{"compound": "HgSnSe", "space_group": "Cmme, no. 67", "system": "external pressure of 4.5 GPa", "method": "r²SCAN", "calculated bandgap energy [eV]": 0.00}
{"compound": "Zr2Pd2AlSb", "space_group": "I-42d, no. 122", "method": "PBEsol", "remark": "without LO-TO splitting", "highest Γ-point phonon frequency [cm⁻¹]": 293}
{"compound": "TiGeO4", "space_group": "I41/a", "method": "r2SCAN+D3(BJ)-ATM", "mean atomic volume [Å³ per atom]": 9.4}
{"compound": "NiPt4Al5", "space_group": "P4/mmm, no. 123", "method": "HSE06", "calculated bandgap energy [eV]": 0.00}
{"compound": "HfGaAs", "space_group": "P4/nmm", "method": "PET-OMat-S (machine-learned potential)", "elastic constant C44 [GPa]": 17.94, "polycrystalline Poisson's ratio ν (Hill average)": 0.348, "longitudinal sound velocity v_l (polycrystalline) [km/s]": 3.812, "v_t (polycrystal) [km/s]": 1.841, "Debye temperature from elastic constants [K]": 230.5}
{"compound": "BS", "space_group": "P-3m1", "method": "GW (G0W0@HSE06)", "calculated direct band gap [eV]": 5.065}
{"compound": "LiSrAs", "space_group": "P-6m2", "method": "LDA", "remark": "without LO-TO splitting", "highest Γ-point phonon frequency [cm⁻¹]": 420}
{"compound": "Ta4ZnPd5", "space_group": "Cmmm, no. 65", "method": "PBEsol", "bulk modulus [GPa]": 205}
{"compound": "ZnO", "system": "biaxial ε_∥ = +1.6%, (11-20) plane", "method": "PBEsol", "lowest zone-centre optic mode frequency (negative when imaginary) [cm⁻¹]": 87.07}
{"compound": "Mo2Si", "space_group": "I4/mcm, no. 140", "system": "sheared by +5.4% between the [100] and [001] axes", "method": "PET-OMAD-S (machine-learned potential)", "E_strained − E_unstrained [meV atom⁻¹]": 17.61, "shear component of the stress tensor [GPa]": 7.360}
{"compound": "ZrMo2O8", "space_group": "Pmn21", "system": "+1.6% biaxial strain in the (001) plane, other dimensions held", "method": "PBEsol", "calculated bandgap energy [eV]": 3.21}
{"compound": "TiGaB", "space_group": "P-6m2, no. 187", "method": "MS0", "N(E) within ~0.4 eV of E_F [states/eV per atom]": 0.215}
{"compound": "Hf2RuRh", "space_group": "Fm-3m", "method": "PBEsol", "enthalpy of formation [eV/atom]": -0.77}
{"compound": "HfZr2Rh6Ga3", "space_group": "Immm, no. 71", "system": "external pressure of 7.5 GPa", "method": "r²SCAN", "a-axis length [angstrom]": 4.168, "lattice parameter b [angstrom]": 6.873, "cell length c [angstrom]": 12.49, "theoretical density [g/cm^3]": 11.02, "⟨d_NN⟩ [angstrom]": 2.692, "distance from gallium to the closest atom in its first coordination shell [angstrom]": 2.687}
{"compound": "ordered PbGe0.5Sn0.5", "space_group": "P3m1, no. 156", "system": "under biaxial strain of -2.4% in the (0001) plane, other dimensions fixed", "method": "PBEsol", "remark": "without LO-TO splitting", "highest Γ-point phonon frequency [cm⁻¹]": 188}
{"compound": "BiAlTe3", "space_group": "P21/m, no. 11", "method": "PET-OMAD-S (machine-learned potential)", "bulk modulus [GPa]": 32}
{"compound": "ordered In0.75Al0.25P", "space_group": "R3m, no. 160", "method": "SOGGA", "calculated direct band gap [eV]": 1.069, "measured": "In0.75Al0.25P (alloy, P63mc): band gap 2.05 eV (nanostructure, 300 K, cathodoluminescence)"}
{"compound": "B3PAsSb", "space_group": "P3m1", "method": "LAK", "mean atomic volume [Å³ per atom]": 14.9}
{"compound": "Na2SrSiO4", "space_group": "I-42m, no. 121", "method": "LDA", "enthalpy of formation [eV/atom]": -2.83}
{"compound": "YZn", "space_group": "Cmcm, no. 63", "method": "PBEsol", "theoretical density [g/cm^3]": 5.718, "⟨d_NN⟩ [angstrom]": 2.845, "a-axis length [angstrom]": 3.631, "lattice parameter b [angstrom]": 11.17, "cell length c [angstrom]": 4.418, "mean distance d_avg of the 2 nearest atoms from the Zn site [angstrom]": 2.686}
{"compound": "ordered In0.5Ga0.5P", "space_group": "R-3m, no. 166", "method": "PET-OMat-S (machine-learned potential)", "enthalpy of formation [eV/atom]": -0.19}
{"compound": "VRhZn", "space_group": "P4/nmm, no. 129", "method": "optB88-vdW", "mean atomic volume [Å³ per atom]": 13.8}
{"compound": "L10 PtPd", "space_group": "P4/mmm", "method": "r²SCAN", "mean atomic volume [Å³ per atom]": 15.2}
{"compound": "Pt2NiAl3", "space_group": "R3m, no. 160", "system": "biaxial ε_∥ = +0.5%, (11-20) plane", "method": "PBEsol", "N(E) within ~0.2 eV of E_F [states/eV per atom]": 0.466, "E_strained − E_unstrained [meV atom⁻¹]": 0.222, "average in-plane stress (tensile positive) [GPa]": 0.463}